DFT (PBEsol) predicts that NaCl-type lutetium bismuthide (+0.8% uniaxial strain along [111]) has an a-axis length of 6.138 Å, a density of 11.03 g/cm³, a ⟨dNN⟩ of 3.069 Å, a minimum distance from Bi to its nearest neighbors of 3.069 Å, a d_max from Bi to its first coordination shell of 3.069 Å and a mean ε_trans of -0.260 %. When unstrained LuBi (NaCl type, Fm-3m) is measured, a = 6.156 Å.

PBE+D3(BJ) predicts that Bi4Sb2Te5Se (space group P3m1) (+3% biaxial strain in the (0001) plane) has an a-axis length of 4.478 Å, a cell parameter along the c axis of 22.69 Å, a density of 7.570 g/cm³, a ⟨dNN⟩ of 3.081 Å, a minimum distance from Bi to its nearest neighbors of 3.023 Å and a d_max from Bi to its first coordination shell of 3.272 Å.

r2SCAN meta-GGA gives AlZr2NbO8 (space group I-4) an a-axis length of 4.950 Å, a cell parameter along the c axis of 10.45 Å, a density of 5.585 g/cm³, a ⟨dNN⟩ of 1.892 Å, a minimum distance from Zr to its nearest neighbors of 2.103 Å and a d_max from Zr to its first coordination shell of 2.325 Å.

DFT (PBEsol) gives B2 Ba1 S4 (space group Cc, No. 9) (-1.2% biaxial strain in the (100) plane) an a-axis length of 6.716 Å, a b lattice parameter of 15.42 Å, a cell parameter along the c axis of 5.927 Å, a density of 3.324 g/cm³, a ⟨dNN⟩ of 2.022 Å and a minimum distance from Ba to its nearest neighbors of 3.163 Å. In the lab, B2 Ba1 S4 (Cc) shows a = 6.646, b = 15.7, c = 6.031 Å (diffraction structure determination, on the paper's own axes).

DFT (PBEsol) gives Ba1 O6 Sn1 Sr1 Zr1 (space group F-43m, No. 216) an a-axis length of 8.238 Å, a density of 6.308 g/cm³, a ⟨dNN⟩ of 2.226 Å, a minimum distance from O to its nearest neighbors of 2.052 Å and a d_max from O to its first coordination shell of 2.067 Å.

r2SCAN meta-GGA predicts that TaNbN2 (space group P3m1) (at 5 GPa) has an a-axis length of 3.128 Å, a cell parameter along the c axis of 18.13 Å, a density of 9.791 g/cm³, a ⟨dNN⟩ of 1.962 Å, a minimum distance from N to its nearest neighbors of 1.949 Å and a d_max from N to its first coordination shell of 2.103 Å.

DFT (PBEsol) gives Cr3 Mo1 (space group Cmmm, No. 65) (+1% uniaxial strain along [010]) an a-axis length of 2.914 Å, a b lattice parameter of 4.195 Å, a cell parameter along the c axis of 8.081 Å, a density of 8.470 g/cm³, a ⟨dNN⟩ of 2.433 Å and a minimum distance from Cr to its nearest neighbors of 2.393 Å.

r2SCAN meta-GGA gives Cd1 Pb1 Se1 Te1 (space group R3m, No. 160) an a-axis length of 4.329 Å, a cell parameter along the c axis of 21.20 Å, a density of 7.619 g/cm³, a ⟨dNN⟩ of 2.986 Å, a minimum distance from Se to its nearest neighbors of 2.898 Å and a d_max from Se to its first coordination shell of 3.103 Å.

DFT (PBEsol) gives Ag1 Au2 N1 (space group P4/mmm, No. 123) (-0.5% biaxial strain in the (001) plane) (remark: doubtful) an a-axis length of 4.165 Å and a minimum distance from N to its nearest neighbors of 2.083 Å.

r2SCAN meta-GGA gives Zr3Si (space group P42/n) an a-axis length of 11.03 Å, a cell parameter along the c axis of 5.444 Å, a density of 6.058 g/cm³ and a ⟨dNN⟩ of 2.769 Å. In experiments on it, a = 11.01, c = 5.45 Å (Ti3P type).

DFT (PBEsol) predicts that Al3 As2 In1 P2 (space group Pmm2, No. 25) (+1.5% biaxial strain in the (010) plane) has an a-axis length of 4.066 Å, a b lattice parameter of 3.981 Å, a cell parameter along the c axis of 11.51 Å, a density of 3.633 g/cm³, a ⟨dNN⟩ of 2.441 Å and a minimum distance from Al to its nearest neighbors of 2.409 Å.

r2SCAN meta-GGA predicts that O8 Si3 Zr1 (space group P3, No. 143) has an a-axis length of 5.280 Å, a cell parameter along the c axis of 9.140 Å, a density of 2.283 g/cm³, a ⟨dNN⟩ of 1.640 Å, a minimum distance from O to its nearest neighbors of 1.603 Å and a d_max from O to its first coordination shell of 1.621 Å.

DFT (PBE) gives Na1 Se2 Yb1 (space group R-3m, No. 166) an a-axis length of 4.079 Å, a cell parameter along the c axis of 20.99 Å, a density of 5.833 g/cm³, a ⟨dNN⟩ of 2.886 Å, a minimum distance from Yb to its nearest neighbors of 2.836 Å and a d_max from Yb to its first coordination shell of 2.836 Å. Experimentally, it has a = 4.054, c = 20.746 Å (phase I, rhombohedral, hexagonal axes, powder, synchrotron XRD).

PBE+D3(BJ) gives Mo2SSe3 (space group P3m1) (+1.5% biaxial strain in the (0001) plane) an a-axis length of 3.294 Å, a cell parameter along the c axis of 12.48 Å, a density of 6.523 g/cm³, a ⟨dNN⟩ of 2.497 Å, a minimum distance from Mo to its nearest neighbors of 2.424 Å and a d_max from Mo to its first coordination shell of 2.540 Å.

DFT (PBE) gives Li2 Nb1 O6 Ta1 (space group P4/m, No. 83) (at 1.5 GPa) an a-axis length of 5.398 Å, a cell parameter along the c axis of 3.931 Å, a density of 5.562 g/cm³, a ⟨dNN⟩ of 2.058 Å, a minimum distance from Li to its nearest neighbors of 2.384 Å and a d_max from Li to its first coordination shell of 2.384 Å.

DFT (PBE) predicts that CoAl (space group C2/m) (no spin) has an a-axis length of 8.457 Å, a b lattice parameter of 3.845 Å, a cell parameter along the c axis of 4.953 Å, a density of 5.886 g/cm³ and a ⟨dNN⟩ of 2.432 Å. Measurements on CoAl (B2, Pm-3m) find a density of 6.14 g/cm³ (from lattice parameters).

r²SCAN+rVV10 predicts that Ga3 N2 Sb1 (space group P3m1, No. 156) (+2.25% biaxial strain in the (0001) plane) has an a-axis length of 3.229 Å, a cell parameter along the c axis of 11.31 Å, a density of 5.836 g/cm³, a ⟨dNN⟩ of 2.088 Å, a minimum distance from N to its nearest neighbors of 1.947 Å and a d_max from N to its first coordination shell of 1.989 Å.

r2SCAN meta-GGA gives Ca3 N4 Sr1 Zn2 (space group Amm2, No. 38) (-0.75% biaxial strain in the (001) plane) an a-axis length of 5.134 Å, a b lattice parameter of 5.143 Å, a cell parameter along the c axis of 12.65 Å, a density of 3.923 g/cm³, a ⟨dNN⟩ of 2.076 Å and a minimum distance from Sr to its nearest neighbors of 2.525 Å.

PBE+U predicts that Eu3La3Al22 (space group Cm) has an a-axis length of 16.62 Å, a b lattice parameter of 4.428 Å, a cell parameter along the c axis of 16.60 Å and an interaxial angle β in the conventional cell of 103.9 °.

r2SCAN meta-GGA gives Ge2 Sb2 Se5 (space group Cm, No. 8) an a-axis length of 12.71 Å, a b lattice parameter of 5.705 Å, a cell parameter along the c axis of 8.974 Å, a density of 5.423 g/cm³, a ⟨dNN⟩ of 2.615 Å and an interaxial angle β in the conventional cell of 132.5 °.

DFT (PBEsol) predicts that Sc2AlN3 (space group P-3m1) (+2% uniaxial strain along [11-20]) has an a-axis length of 3.081 Å, a cell parameter along the c axis of 14.93 Å, a density of 4.246 g/cm³, a ⟨dNN⟩ of 2.134 Å, a minimum distance from N to its nearest neighbors of 2.071 Å and a d_max from N to its first coordination shell of 2.225 Å.

DFT (PBE) predicts that Hf2 O8 Ti1 Zr1 (space group P-4m2, No. 115) has an a-axis length of 3.556 Å, a cell parameter along the c axis of 10.48 Å, a density of 7.820 g/cm³, a ⟨dNN⟩ of 2.028 Å, a minimum distance from Zr to its nearest neighbors of 2.052 Å and a d_max from Zr to its first coordination shell of 2.052 Å.

r²SCAN+D3(BJ) predicts that S1 Se5 (space group P1, No. 1) (remark: doubtful) has an a-axis length of 4.307 Å.

DFT (PBEsol) gives Ag1 Ni1 Pd1 Sn1 (space group P3m1, No. 156) an a-axis length of 3.022 Å, a cell parameter along the c axis of 8.293 Å, a density of 9.919 g/cm³ and a ⟨dNN⟩ of 2.610 Å.

DFT (PBEsol) predicts that Ga2 Pb1 Te4 (space group I-4m2, No. 119) (at 3 GPa) has an a-axis length of 5.851 Å, a cell parameter along the c axis of 11.34 Å, a density of 7.332 g/cm³, a ⟨dNN⟩ of 2.751 Å and a ⟨dNN⟩ (Ga site, 6-fold coordination) of 2.859 Å.

DFT (PBEsol) gives RuRhCo2 (space group P3m1) (-1.5% biaxial strain in the (0001) plane) an a-axis length of 2.579 Å, a cell parameter along the c axis of 8.254 Å, a density of 11.24 g/cm³, a ⟨dNN⟩ of 2.485 Å, a minimum distance from Co to its nearest neighbors of 2.422 Å and a d_max from Co to its first coordination shell of 2.579 Å.

DFT (PBEsol) predicts that Nb4 O1 P2 (space group P-6m2, No. 187) (at 2 GPa) has an a-axis length of 3.462 Å, a cell parameter along the c axis of 10.26 Å, a density of 7.009 g/cm³, a ⟨dNN⟩ of 2.249 Å, a minimum distance from O to its nearest neighbors of 1.999 Å and a d_max from O to its first coordination shell of 2.140 Å.

DFT (PBEsol) predicts that a sheet of Ge2NBr has an a-axis length of 3.427 Å, a b lattice parameter of 4.132 Å, a ⟨dNN⟩ of 2.160 Å and a geometric thickness (center to center of the outermost atoms) of 7.830 Å.

DFT (PBEsol) predicts that ordered Hf0.5Zr0.5Se2 (space group P-4m2, No. 115) (at 3 GPa) has an a-axis length of 4.529 Å, a cell parameter along the c axis of 6.539 Å, a density of 7.249 g/cm³, a ⟨dNN⟩ of 2.643 Å, a minimum distance from Se to its nearest neighbors of 2.637 Å and a d_max from Se to its first coordination shell of 3.291 Å.

DFT (PBE) gives B1 Cr2 Ho1 P1 (space group Cmcm, No. 63) an a-axis length of 3.754 Å, a b lattice parameter of 10.45 Å and a cell parameter along the c axis of 7.101 Å.

r2SCAN meta-GGA gives Al1 La1 O6 Sc1 Y1 (space group R3, No. 146) an a-axis length of 5.530 Å, a cell parameter along the c axis of 13.34 Å, a density of 5.581 g/cm³, a ⟨dNN⟩ of 2.010 Å, a minimum distance from O to its nearest neighbors of 1.907 Å and a d_max from O to its first coordination shell of 2.271 Å.

DFT (PBEsol) predicts that ordered Si1.5Ge0.5C (space group P3m1, No. 156) (at 6 GPa) (remark: doubtful: the k-mesh, or the interpolation on it, may be too coarse) has an a-axis length of 3.010 Å, a cell parameter along the c axis of 19.04 Å, a ⟨dNN⟩ of 2.019 Å and a d_max from Si to its first coordination shell of 2.659 Å.